With HSE06, we obtain for Ca2MnN2 in C2/m a net magnetic moment μ of 0.00 μB/atom.
With HSE06, we obtain for CdSnZn2Te4 in I-4 a calculated smallest direct gap of 1.856 eV.
With rev-vdW-DF2, we obtain for scandium monotelluride in P-6m2 a volume of 25.0 A^3/atom. As measured, ScTe (P63/mmc) has a volume of 24.71 Å³/atom (293 K, diffraction).
With SevenNet-l3i5 (machine-learned potential), we obtain for carborundum in P63/mmc a formation energy of 0.61 eV atom⁻¹. Experimentally, SiC (β, cubic, F-43m) has a formation enthalpy of -65.3 kJ/mol, or -0.338 eV/atom (298 K).
Calculations on Ba2Tl2O5 in Ima2 with MACE-MPA-0 (machine-learned potential) yield an arithmetic mean of the Voigt and Reuss shear moduli of 27.61 GPa, a Hill Young's modulus EH of 73.49 GPa, a Hill-averaged Poisson ratio of 0.331, a polycrystalline P-wave velocity of 3.835 km s⁻¹, a speed of sound (shear waves, polycrystal) of 1.927 km s⁻¹ and a Debye temperature from elastic constants of 241.4 K.
Calculations on Nb3Au2 in I4/mmm (ε_biax = +2.4% in the (001) plane, all other strains zero) with PBEsol yield a calculated band gap of 0.00 eV.
Calculations on ScAsTe in P4/nmm with BEEF-vdW yield a lowest zone-center optical phonon frequency (negative if imaginary) of 69.95 1/cm.
With HSE06, we obtain for Mg2Y2Cu2As3P in Cm a formation energy of -1.02 eV atom⁻¹.
Calculations on InGaAl2O6 in R-3 (+1% [0001] uniaxial strain) with r²SCAN+D3(BJ) yield a volume of 10.5 A^3/atom.
With PET-MAD-S 1.6 (machine-learned potential), we obtain for V2Sn in I4/mmm a formation energy of -0.07 eV atom⁻¹.
Calculations on L12 CrPt3 in Pm-3m with r2SCAN (remark: without LO-TO splitting) yield a highest-frequency Γ mode without LO–TO splitting of 210 1/cm.
Calculations on Tl2O6BrCl in R3m with r2SCAN yield an average electron effective mass of 0.92 m₀.
Calculations on Ir2Pt in Immm (fixed Ir2Ni cell) with HISS+SOC yield a D(E) averaged from about 0.2 eV below to about 0.2 eV above EF of 0.645 states/eV per atom and an average vF of 6.378 10⁵ m/s.
Calculations on Sn2Cd3Se2Te3 in R3m with optB88-vdW yield a D(E) averaged from about 0.2 eV below to about 0.2 eV above EF of 0.179 states/eV per atom.
With PBEsol, we obtain for Sn2Ge3C in P3m1 (-1.2% biaxial strain in the (10-10) plane) a lowest zone-center optical phonon frequency (negative if imaginary) of 39.69 1/cm.
With PBEsol, we obtain for CaZrHf2O7 in C2 (biaxially strained by +2% in the (001) plane) a volume of 15.6 A^3/atom.
Calculations on Ca2RuNiGe2 in P-4m2 with HSE06 yield a volume of 19.6 A^3/atom.
Calculations on Mg3BeSe2Te2 in R3m with rSCAN yield a directionally averaged hole effective mass (harmonic mean) of 0.509 m₀.
With r2SCAN, we obtain for Ca3TaO4 in P2/c a formation energy of -2.67 eV atom⁻¹.
Calculations on SiSn in R-3m (+1% uniaxial strain along [0001]) with r2SCAN yield a unit-cell edge length a of 4.197 Å, a lattice constant c of 21.41 Å, a ρ of 4.478 g cm⁻³, an average nearest-neighbor distance ⟨dNN⟩ of 2.560 Å, a smallest first-neighbour distance of silicon of 2.514 Å and a largest Si–ligand distance in the first coordination shell of 2.606 Å.
Calculations on Zr3Ir2NiZnAl2 in Amm2 with HSE12s yield a D(E) averaged from about 0.2 eV below to about 0.2 eV above EF of 0.463 states/eV per atom.
With AM05, we obtain for zincite (zinc monoxide) (biaxially strained by +1.6% in the (10-10) plane) a calculated smallest direct gap of 0.917 eV. Measurements on unstrained ZnO (P63mc) find a band gap of 3.2 eV (bulk).
With GW (G0W0 from PBEsol), we obtain for ZnBi2TiO6 in R3 a calculated smallest direct gap of 4.102 eV.
Calculations on W2IrPt in Cmmm with HSE06 (remark: doubtful: it includes the strain energy of another functional's geometry) yield a ΔE relative to Pmm2 of 50.25 meV atom⁻¹.
With PBEsol+DMFT, we obtain for Mg3Nb2 in R-3m a max. long-lived d moment (PM state) of 0.201 μ_B, a maximum short-time (τ = 0) d-shell moment of 1.787 μ_B and a quasiparticle mass enhancement 1/Z of 1.129.
With r2SCAN, we obtain for caesium peroxide in Cmce (+1.5% [010] uniaxial strain) a volume of 26.4 A^3/atom. Measurements on unstrained CsO (Immm) find a volume of 26.11 Å³/atom (diffraction).
Calculations on NbW2Mo in Fm-3m with rev-vdW-DF2 yield an elastic stiffness constant C44 of 104.0 GPa, a Hill-averaged Poisson ratio of 0.310, a polycrystalline P-wave velocity of 5.509 km s⁻¹, a speed of sound (shear waves, polycrystal) of 2.893 km s⁻¹ and a Debye temperature from elastic constants of 380.7 K.
Calculations on InGeSb in P63mc (on the lattice of InSnSb) with r2SCAN (remark: without LO-TO splitting) yield a highest-frequency Γ mode without LO–TO splitting of 156 1/cm.
With r²SCAN+D3(BJ), we obtain for InAl2B2As5 in R3m (shear strain of +3.38% between the [11-20] and [0001] directions) a strain energy per atom of 2.962 meV atom⁻¹ and a σ_shear of 1.406 GPa.
Calculations on RhAuSn2 in P-3m1 with HSE06 yield a D(E) averaged from about 0.2 eV below to about 0.2 eV above EF of 0.347 states/eV per atom.
Calculations on InGaSTe in P1 with HSE06+D3 yield a volume of 29.0 A^3/atom.
With HSE06, we obtain for BaMgAsBr in P4/nmm (biaxially strained by -2% in the (110) plane) a calculated smallest direct gap of 1.919 eV, a strain energy per atom of 5.393 meV atom⁻¹ and a mean in-plane normal stress in the tension-positive convention of -1.519 GPa.